DFT results

| Compound | Symmetry | System | Theory | Remark | Result | measured |
|---|---|---|---|---|---|---|
| orthorhombic HfZrRu₂O₈ | C222, No. 21 | - | SevenNet-l3i5 (machine-learned potential) | not the ground state | isotropic shear modulus μ (Hill approximation) 35.67 GPa; Young's modulus E in the Hill approximation 101.1 GPa | - |
| bcc Fe | Im3̄m, No. 229 | - | PBE | - | volume per atom 11.3 A^3/atom | volume = 11.78 Å³/atom (298 K, diffraction) |
| trigonal PtPdSi | P3m1, No. 156 | +4.5% shear, axes [11̄00] and [0001] | PBE | - | average nearest-neighbor distance 2.429 Å; distance from platinum to the closest atom in its first coordination shell 2.402 Å; largest Pt–ligand distance in the first coordination shell 2.498 Å | - |
| wurtzite GaP | P63mc | -1.5% biaxial strain in the (0001) plane, other dimensions held | HSE06@PBE | - | calculated minimum direct energy gap 2.275 eV | GaP (P63mc): band gap = 2.19 eV (nanostructure, film, 10 K, photoluminescence excitation) |
| scheelite-type ZrSiO₄ | - | - | PBEsol | without LO-TO splitting | maximum zone-center phonon frequency (no LO-TO splitting) 875 cm⁻¹ | highest zone-centre phonon = 887 cm⁻¹ (298 K, Raman) |
| Ge3Si3N8 | Pm | -0.5% biaxial strain in the (100) plane | PBEsol | - | volume per atom 11.3 A^3/atom | - |
| orthorhombic TiSO₅ | Pnma, No. 62 | - | PBE | - | largest Ti–ligand distance in the first coordination shell 2.145 Å | - |
| rhombohedral HfNBr | R3̄m, No. 166 | lattice parameters set to HfNCl values | r2SCAN+rVV10 | without LO-TO splitting | maximum zone-center phonon frequency (no LO-TO splitting) 644 cm⁻¹ | - |
| rhombohedral KRbGe₂O₃ | R3̄m, No. 166 | - | MACE-MPA-0 (machine-learned potential) | - | elastic tensor component C44 11.33 GPa; Poisson's ratio νH in the Hill approximation 0.227; longitudinal acoustic velocity (polycrystalline average) 3.957 km/s; polycrystalline shear wave velocity 2.352 km/s; elastic Debye temperature θD 281.8 K | - |
| triclinic Ga₂Ge₄O₁₁ | P1̄, No. 2 | lattice parameters set to In₂Ge₄O₁₁ values | r2SCAN+D3(BJ) | doubtful | harmonic mean of the directional hole effective masses 3.966 m₀ | - |
| tetragonal FeCo₄Ni₃ | P4̄m2, No. 115 | - | PET-OMat-S (machine-learned potential) | - | K0 182 GPa | - |
| trigonal TaSiCSn | P3m1, No. 156 | pressurized to 20 GPa | CHGNet 0.3.0 (machine-learned potential) | - | volume per atom 15.2 A^3/atom | - |